FrRbAg2Te2 [P-3m1], fixed FrKAg2Te2 cell by r2SCANh -> calculated band gap 1.47 eV
Sc2GaP [Cmcm], -0.5% biaxial strain in the (001) plane by HSE06 -> calculated band gap 0.00 eV
LaHg3Al [I4mm], -0.5% biaxial strain parallel to (001) by v2-sregTM -> calculated band gap 0.00 eV
TiIrRhPt [Pmmm], [100] axis strained uniaxially by -3% by HSE06 -> calculated band gap 0.00 eV
TaMo3CN [Imm2] by HSEsol+SOC -> calculated band gap 0.00 eV
TaNb3AsBi3 [Pmm2], -1.2% uniaxial strain along [010] by HISS -> calculated band gap 0.00 eV
InSbO3 [R3m], 1.5 GPa by DD-PBE0 -> calculated band gap 5.04 eV
Cd2MgSe2Te [Immm], fixed Pb2MgSe2Te cell by r2SCAN+rVV10 -> calculated band gap 0.00 eV
ordered TiS0.5Se1.25Te0.25 [P3m1], fixed Hf4S2Se5Te cell by r²SCAN -> calculated band gap 0.00 eV
Ag3Te [Pm-3m] by optB86b-vdW -> calculated band gap 0.00 eV
LaNiBN [P4/nmm] by PBEsol+DMFT -> calculated band gap 0.00 eV [experiment: band gap 0 eV (a metal, no gap)]
Ag2CdSiS4 [Pmn21], +1.6% biaxial strain in the (010) plane, other dimensions held by B1WC -> calculated band gap 2.05 eV [experiment: unstrained Ag2CdSiS4 (Pmn21): band gap 2.56 eV (powder, diffuse reflectance)]
Ta4Mo3 [R-3m], fixed V4Mo3 cell by r2SCAN+D3(BJ)+SOC -> calculated band gap 0.00 eV
Mn2CoSn [F-43m], -2% biaxial strain parallel to (111) by HSE06 -> calculated band gap 0.00 eV
K2AuBrCl3 [Amm2] by HSE06 (remark: doubtful: a missing or small moment may come from starting with too little spin, or none) -> calculated band gap 0.00 eV
HfZrTiN3 [P6_3mc] by r²SCAN -> calculated band gap 0.00 eV